## GaSb3S3Te3 (Pm, #6)
r2SCAN+D3(BJ) results
atomic volume: 27.5 Å³/atom

## SrNiGe2 (Cmcm), +1.2% biaxial strain in the (010) plane
r2SCAN results
atomic volume: 20.0 Å³/atom

## In2O3 (C2/m)
r2SCAN results
atomic volume: 12.3 Å³/atom
lab value: In2O3 (R-3c): volume 12.61 Å³/atom (diffraction)

## Ru5Ni2Sn4 (P3m1)
PBEsol results
atomic volume: 15.8 Å³/atom

## B2 HfNi
PBEsol results
atomic volume: 15.4 Å³/atom

## BeMnS2 (I-42d), at 1.5 GPa
WC results
atomic volume: 16.4 Å³/atom

## ordered Ba0.5Ca0.5IrO4 (C2, #5)
CHGNet 0.3.0 (machine-learned potential) results
atomic volume: 16.2 Å³/atom

## AlNiRu2 (P4/mmm, #123)
r2SCAN results
atomic volume: 12.7 Å³/atom

## Re4Ti3Si (Pmmm, #47)
PBEsol results
atomic volume: 14.3 Å³/atom

## Cd6SeTe5 (P3m1, #156)
MACE-MPA-0 (machine-learned potential) results
atomic volume: 35.8 Å³/atom

## hcp Co, uniaxial strain ε = -2.4% along [1-100]
TM results
atomic volume: 10.4 Å³/atom
lab value: unstrained Co (P63/mmc): volume 11.08 Å³/atom (diffraction)

## RhTi2 (I4/mmm, #139), uniaxial strain ε = -3% along [001]
MS-PBEl results
atomic volume: 15.1 Å³/atom

## NbGe2O6 (P-31m)
TPSS results
atomic volume: 10.6 Å³/atom

## ordered AlP0.5As0.5 (R-3m, #166)
PBEsol results
atomic volume: 22.4 Å³/atom

## In3ZnCo4 (P4/mmm, #123)
r2SCAN results
atomic volume: 13.9 Å³/atom

## scheelite-type WBaO4 (I4_1/a, #88), uniaxial strain ε = -3.6% along [001]
r2SCAN results
atomic volume: 16.6 Å³/atom